Simulation summary

crystal, symmetry, case, measured, functional, computed smallest direct gap [eV]
stannite copper zinc tin selenide, -, -, "Cu2ZnSnSe4 (kesterite, I-4): band gap 1.0 eV (approximate value)", HSEsol, 0.536
cubic BaSnO3 (barium metastannate), "Pm-3m, No. 221", in the SrSnO3 lattice, "unstrained BaSnO3 (cubic perovskite, Pm-3m): smallest direct gap 3.1 eV (single crystal, optical transmission)", GW (G0W0@PBEsol), 3.403